rhombohedral CGe₆Si [R3m] (-0.5% uniaxial strain parallel to [0001]) was studied in r2SCAN, where its lattice constant a equals 3.824 Å, its lattice constant c equals 37.22 Å, its density equals 5.029 g/cm³, its mean distance to the nearest neighbour equals 2.244 Å, its shortest distance from Si to its first shell of neighbours equals 1.885 Å and its longest distance from Si to its first shell of neighbours equals 1.885 Å.
MgAg2GeSSe3 [Cm] was studied in r2SCAN, where its hole mass (harmonic mean over directions) equals 0.345 m_e.
tetragonal Ir₂CuZn intermetallic [P4mm] was studied in HSE06, where its calculated band gap equals 0.0 eV.
rhombohedral cadmium mercury zinc selenide Cd₃Hg₂Zn₂Se₇ [R3m] was studied in r2SCAN, where its volume equals 27 Å³/atom.
tetragonal NiAgIn₄ intermetallic [P4/mmm] (at 1.5 GPa) was studied in r2SCAN-L, where its volume equals 22 Å³/atom.
Within PBEsol, SrZn2P2 [P-3m1] (at 12 GPa) is found to have a volume of 18 Å³/atom.
trigonal rubidium lithium zirconium fluoride RbLiZrF₆ [P312] was studied in LDA, where its volume equals 16 Å³/atom.
Within r2SCAN, half-Heusler IrSnTa is found to have a lowest optical phonon at the zone centre (negative if imaginary) of 159.1 cm⁻¹, a mean lattice thermal conductivity at 300 K of 21.01 W/(m K) and a mean lattice thermal conductivity at 300 K with a single isotope of each element of 21.44 W/(m K).
Within rVV10, cubic F₄Si [I4̄3m] (at 2 GPa) is found to have a calculated band gap of 7.4 eV.
Within r2SCAN, tetragonal indium copper oxide In₂CuO₄ [I4/mmm] is found to have a density of 7.406 g/cm³, a mean distance to the nearest neighbour of 1.957 Å, a lattice constant a of 3.698 Å, a lattice constant c of 11.71 Å and a mean distance from the In site to its 9 nearest neighbours of 2.512 Å.
Experimentally, unstrained BaO2 (I4/mmm) has a highest zone-centre phonon of 843 cm⁻¹ (powder, Raman). Within PBEsol, CaC2-type BaO₂ (-2% uniaxial strain parallel to [100]) (remark: without LO-TO splitting) is found to have a highest zone-center phonon of 919 cm-1.
Within PBEsol, YSc2InN4 [P4mm] (+2.25% biaxial strain in the (001) plane, other dimensions held) is found to have an energy relative to the unstrained cell of 15.69 meV/atom and a mean in-plane stress, positive in tension of 8.749 GPa.